GW (G0W0@PBE) gives the lanthanum yttrium oxide LaYO3 (P3m1) a computed smallest direct gap of 6.284 eV.
PBE predicts that the barium silicide BaSi (Cmcm) has a volume of 32 Å³/atom. In experiments on BaSi (Cmcm), the volume is 30.97 Å³/atom (diffraction).
PBE gives R-Nb2O5 (+1% biaxial strain in the (001) plane) a mean in-plane stress, positive in tension of 3.703 GPa.
HSE06 gives an isolated sheet of molybdenum sulfide MoS2 (+4% biaxial strain in its plane) an ionization energy of 6.2 eV.
LDA predicts that the silver telluride AgTe3 (Im-3m) (+1.5% uniaxial strain along [111]) (remark: doubtful) has a density of states within about 0.2 eV of the Fermi level of 0.383 states/eV per atom and a mean Fermi velocity of 8.463 10⁵ m/s.
PBEsol predicts that the zirconium iron telluride Zr6FeTe2 (P-62m) (+1.5% uniaxial strain along [1-100]) has a lattice constant a of 7.814 Å, a lattice constant c of 3.546 Å, a density of 7.681 g/cm³, a mean distance to the nearest neighbour of 2.780 Å, a shortest distance from Te to its first shell of neighbours of 2.944 Å and a longest distance from Te to its first shell of neighbours of 3.048 Å. When unstrained Zr6FeTe2 (P-62m) is measured, a = 7.757, c = 3.625 Å (powder XRD).
PBEsol gives intermetallic CoNi2Pd (P2/m) a volume of 12 Å³/atom.
LDA predicts that intermetallic NiAg (R-3m) (on the lattice of NiCu) has a net magnetic moment of 0.0 μB/atom.
PBE predicts that FeCo2Ni (C2/m) (+3% uniaxial strain along [010]) has a density of states within about 0.2 eV of the Fermi level of 1.073 states/eV per atom, a mean Fermi velocity of 2.649 10⁵ m/s, a spin polarisation near the Fermi level of -69.96 %, a largest spin moment on one atom of 2.645 μB, an energy relative to the unstrained cell of 5.053 meV/atom and a uniaxial stress, positive in tension of 4.662 GPa.
HSE06@PBE gives As1 Ga1 In4 P4 (Cm) (+2% biaxial strain in the (001) plane) (remark: doubtful: the k-mesh, or the interpolation on it, may be too coarse) a computed band gap of 1.0 eV.
revPBE predicts that the hafnium niobium tungsten nitride Hf3Nb2WN6 (Cmmm) has a computed band gap of 0.0 eV.
GFN1-xTB (tight binding) predicts that 2H-WSe2 (P63/mmc) (-1.5% biaxial strain in the (0001) plane) (remark: without LO-TO splitting) has a highest zone-center phonon frequency of 316 cm-1. Measurements on unstrained WSe2 (P63/mmc) find a highest zone-centre phonon of 310 cm⁻¹ (resonant Raman scattering).